Computed values

Pd3Mg in Pmmn | r2SCAN | density of states within about 0.2 eV of the Fermi level 0.681 states/eV per atom
C4H4TlI3N2 in P-1, uniaxial strain ε = -0.75% along [010] | r2SCAN+D3(BJ) | calculated smallest direct gap 2.167 eV
TiPb2O4 in I4/mmm | PBEsol | volume 13.8 Å³/atom
Ti2VSi3C6 in P3m1, uniaxial strain ε = +2% along [11-20] | optB88-vdW | density of states within about 0.4 eV of the Fermi level 0.319 states/eV per atom
ZrCu2BeS4 in P1 | r2SCAN | formation energy -1.03 eV/atom
Al3Ga3Sb2PAs3 in Cm, uniaxial strain ε = +3% along [100] | r2SCAN | volume 24.7 Å³/atom
MgPt2 in Fd-3m, on the lattice of MgNi2 | MACE-MPA-0 (machine-learned potential) | bulk modulus 583 GPa
AlRu3Co4 in Cm, cell parameters taken from Co4Cu3Al | LDA | density of states within about 0.2 eV of the Fermi level 1.236 states/eV per atom | spin polarisation near the Fermi level -7.73 % | largest spin moment on one atom 0.963 μB
Sc3Ir2Ag3 in P-62m | r2SCAN | density of states within about 0.2 eV of the Fermi level 0.434 states/eV per atom | shear modulus (Hill average) 45.54 GPa | Young's modulus (Hill average) 120.5 GPa | elastic constant C11 182.5 GPa | elastic constant C12 91.73 GPa | elastic constant C13 81.63 GPa
BaAg2SnSe3Te in P1, -3% biaxial strain in the (001) plane, other dimensions held | r2SCAN | onset of strong absorption (10 per μm) 2.061 eV | reflectance at 589 nm 30.30 % | refractive index at 589 nm 3.366 | extinction coefficient at 589 nm 0.504 | refractive index at 193 nm 1.802 | extinction coefficient at 193 nm 1.974
Ta12Cu3Ni in I4/mmm | r2SCAN | volume 16.4 Å³/atom
Ba2BiTaO6 in C2/m, -4.5% uniaxial strain along [010], other dimensions held | r2SCAN | uniaxial stress, positive in tension -11.04 GPa
Ni2YP2 in Fddd | BEEF-vdW | density of states within about 0.2 eV of the Fermi level 0.380 states/eV per atom
SnCr3O8 in P2 | LDA (remark: doubtful: it includes the strain energy of another functional's geometry) | formation energy -2.13 eV/atom
Co5Cr2Mn in Cmmm | PBEsol | elastic Debye temperature 667.6 K
Hf3CrAl2C2 in P3m1 | PBEsol | formation energy -0.55 eV/atom
C4H12F4O2Se2Sn2 in P-1, at 1.5 GPa | r2SCAN+D3(BJ) (remark: without LO-TO splitting) | highest zone-center phonon 3193 cm-1
LiSrP in P6_3/mmc | LDA | calculated band gap 1.15 eV
Au4Zn2Al in I4/mmm, +2.4% biaxial strain in the (001) plane | r2SCAN | volume 17.1 Å³/atom
AlTi3Te6 in R-3 | r2SCAN+rVV10 | density of states within about 0.2 eV of the Fermi level 0.836 states/eV per atom
Ag2HgSiSTe3 in Cm | mBJ (remark: doubtful) | hole mass (harmonic mean over directions) 0.332 m_e
TiCl2 in Fmm2, -0.5% biaxial strain parallel to (010) | PET-OMat-S+D3(BJ) (machine-learned potential) | volume 18.9 Å³/atom
CuCoVNb5 in Pmm2 | HSE06 | calculated band gap 0.00 eV
α-cristobalite SiO2 in P4_12_12 | PBEsol (remark: without LO-TO splitting) | highest zone-center phonon 1184 cm-1 [measured: highest zone-centre phonon 1196 cm⁻¹ (powder, infrared spectroscopy)]
RuUSb2 in P4/nmm | PET-OMat-S (machine-learned potential) | volume 22.0 Å³/atom
ordered In0.8Al0.2P in I-4m2 | PET-OMat-S (machine-learned potential) | lowest optical phonon at the zone centre (negative if imaginary) 54.65 cm⁻¹
Mo6C5 in C2/m, cell parameters taken from Nb6C5 | PBEsol | bulk modulus 145 GPa
CoGe2 in I4/mcm | HSE06 | density of states within about 0.2 eV of the Fermi level 0.271 states/eV per atom
YbCsSe2 in P6_3/mmc | PBEsol | electron effective mass 0.43 m_e
Nb2MoO6 in P-31m | LAK | density of states within about 0.2 eV of the Fermi level 0.711 states/eV per atom
Zr2Te in P6_3/mmc | r2SCAN+SOC | density of states within about 0.2 eV of the Fermi level 0.439 states/eV per atom
C5N4 in R3c | r2SCAN+D3(BJ) | shear modulus (Hill average) 9.19 GPa | Young's modulus (Hill average) 21.19 GPa | elastic constant C11 21.98 GPa | elastic constant C12 2.09 GPa | elastic constant C13 2.96 GPa